Computed values

HSE gives NbMo2SiC4 (space group P3m1) (P3m1 order with 20% unlike pairs) a mean density of states in a window of roughly ±0.4 eV centred on E_F of 0.335 states/eV per atom.
MACE-MPA-0 (machine-learned potential) gives TaTi3Co12 (space group Immm) (at 4.5 GPa) a volume of 11.7 A^3/atom.
GGA-PBEsol predicts that BaV2SnO6 (space group P4/mmm) has a total magnetic moment per atom of 0.05 μ_B/atom.
vdW-DF2 predicts that Ta4BC (space group P4/mbm) has a mean density of states in a window of roughly ±0.4 eV centred on E_F of 0.457 states/eV per atom.
When RbTiPO5 (Pna21) at ambient pressure is measured, the volume is 14.00 Å³/atom (diffraction). r²SCAN gives RTP (RbTiPO5) (under an applied pressure of 2.5 GPa) a volume of 13.6 A^3/atom.
HSE03 predicts that Ba3Mg3In2Ga (space group P-62m) (+2% equibiaxial strain in (11-20)) has a volume of 33.7 A^3/atom.
GW (G0W0@r²SCAN) gives In2Ga4SeS5 (space group Cm) (+3.6% shear strain between [010] and [100]) a computed smallest direct gap of 2.264 eV.
PET-OMat-S (machine-learned potential) predicts that NbV2P (space group Cmcm) has a lowest q = 0 optical phonon frequency ν_opt (minus sign if imaginary) of 104.1 1/cm.